Formula, Space group, Case, Theory, Result, experimental value
monoclinic lithium zinc germanate, Pc, "N_O (site 3 of 4), 6.25% N-doped", PBEsol, a 5.045 angstrom; lattice constant b 5.461 angstrom; c-axis length 8.125 angstrom; mean distance between the dopant and its 4 nearest neighbours 1.976 angstrom; atomic volume change ΔΩ/Ω0 0.740 %, -
monoclinic NaLiS₂, C2/m, -, PBEsol, a 6.079 angstrom; lattice constant b 4.578 angstrom; c-axis length 5.936 angstrom; crystallographic density Dx 2.135 g/cm³; average nearest-neighbor distance 2.393 angstrom; conventional unit cell angle β 117.7 degrees, -
WSiGe, Pmmn, "As substituting for Ge, 1 in 8", PBE, a 3.284 angstrom; lattice constant b 8.081 angstrom; c-axis length 6.599 angstrom; mean distance between the dopant and its 10 nearest neighbours 2.722 angstrom; atomic volume change ΔΩ/Ω0 0.316 %, -
GaNO4, I-4, -, PBEsol, a 4.535 angstrom; c-axis length 6.460 angstrom; crystallographic density Dx 3.693 g/cm³; average nearest-neighbor distance 1.460 angstrom; shortest interatomic distance 1.378 angstrom, -
cubic Co₂FeAl, Fm3̄m, -, PBE, a 5.698 angstrom, "a = 5.731 Å (polycrystal, XRD)"
rhombohedral HgZnC₂O₆, R3̄, "Bi_Hg, substitution level 1/4", PBE, a 4.928 angstrom; c-axis length 16.60 angstrom; mean distance between the dopant and its 6 nearest neighbours 2.424 angstrom; atomic volume change ΔΩ/Ω0 3.231 %, -
rhombohedral InGaO₃, R3c, -, PBEsol, a 5.261 angstrom; c-axis length 13.80 angstrom; crystallographic density Dx 7.003 g/cm³; average nearest-neighbor distance 1.978 angstrom; average distance d_avg from Ga to the 6 nearest atoms 2.023 angstrom, -
monoclinic GeSi₃O₈, C2, -, PBEsol, a 7.114 angstrom; lattice constant b 7.108 angstrom; c-axis length 7.008 angstrom, -
reidite (zirconium silicate), I4₁/a, -, PBE, a 4.773 angstrom; c-axis length 10.60 angstrom, a = 4.712 Å (scheelite)
Al5PAs4, I-4m2, -, PBEsol, a 3.986 angstrom; c-axis length 28.20 angstrom, -
trigonal Ni₂Ga₃, P3̄m1, -, PBE, a 4.076 angstrom; c-axis length 4.920 angstrom; crystallographic density Dx 7.660 g/cm³; average nearest-neighbor distance 2.452 angstrom; shortest interatomic distance 2.452 angstrom, "a = 4.05, c = 4.89 Å (D5_13)"
AlInGa2P4, I-42m, -, PBEsol, a 5.551 angstrom; c-axis length 11.11 angstrom, -
monoclinic Ti₂NbAl₉, C2/m, -, r²SCAN, a 13.79 angstrom; lattice constant b 5.407 angstrom; c-axis length 5.069 angstrom, -
tetragonal niobium carbide, I4/mmm, "Ti_Nb, biaxial ε∥ = +0.75% on (001), doping level 1/16", PBE, a 3.189 angstrom; c-axis length 4.453 angstrom; mean distance between the dopant and its 6 nearest neighbours 2.223 angstrom; atomic volume change ΔΩ/Ω0 -0.311 %, -
cubic Pb₄SeS₃, Pm3̄m, "Te_Se, substitution level 1/4", PBEsol, a 5.984 angstrom; mean distance between the dopant and its 6 nearest neighbours 3.063 angstrom; atomic volume change ΔΩ/Ω0 1.350 %, -
trigonal Mg₃SSe₂, P3m1, -, r²SCAN, a 4.130 angstrom; c-axis length 10.13 angstrom; crystallographic density Dx 2.918 g/cm³; average nearest-neighbor distance 2.507 angstrom; shortest interatomic distance 2.448 angstrom, -
rhombohedral MgCdZn₂S₄, R3m, -, PBEsol, a 3.917 angstrom; c-axis length 38.65 angstrom; crystallographic density Dx 3.839 g/cm³; average nearest-neighbor distance 2.362 angstrom; shortest interatomic distance 2.313 angstrom, -
monoclinic Ga₂AlPAs₂, Cm, "Cd_Al, ε_biaxial = -1%, strain plane (001) in the ordered-cell basis, Cd doping level 16.7%", PBEsol, a 12.98 angstrom; lattice constant b 3.916 angstrom; c-axis length 5.682 angstrom; mean distance between the dopant and its 4 nearest neighbours 2.543 angstrom; atomic volume change ΔΩ/Ω0 0.867 %, -
rocksalt hafnium carbide, -, "P_C, substitution level 1/16", PBE, a 4.693 angstrom; mean distance between the dopant and its 6 nearest neighbours 2.465 angstrom; atomic volume change ΔΩ/Ω0 2.662 %, -
monoclinic In₂GaN₂As, C2, "Si_N (next to 2 Ga and 2 In), substitution level 1/10", PBEsol, a 5.152 angstrom; lattice constant b 16.50 angstrom; c-axis length 3.494 angstrom; mean distance between the dopant and its 4 nearest neighbours 2.459 angstrom; atomic volume change ΔΩ/Ω0 3.349 %, -
monoclinic GaAlInP₂As, Cm, "Ge_P (next to 2 Al and 2 Ga), substitution level 1/12", r²SCAN, a 17.59 angstrom; lattice constant b 4.006 angstrom; c-axis length 8.054 angstrom; mean distance between the dopant and its 4 nearest neighbours 2.458 angstrom; atomic volume change ΔΩ/Ω0 0.699 %, -
C40 niobium disilicide, -, -, PBEsol, a 4.769 angstrom; c-axis length 6.566 angstrom; crystallographic density Dx 5.743 g/cm³; average nearest-neighbor distance 2.571 angstrom; shortest interatomic distance 2.555 angstrom, "a = 4.78, c = 6.57 Å (CrSi2 type), density = 5.7 g/cm³ (X-ray)"
trigonal Ge₂SbGaTe₅, P3m1, -, rev-vdW-DF2, a 4.200 angstrom; c-axis length 16.67 angstrom, -
trigonal Sn₂S₃Se, P3m1, -, r²SCAN+D3(BJ), a 3.701 angstrom; c-axis length 24.03 angstrom, -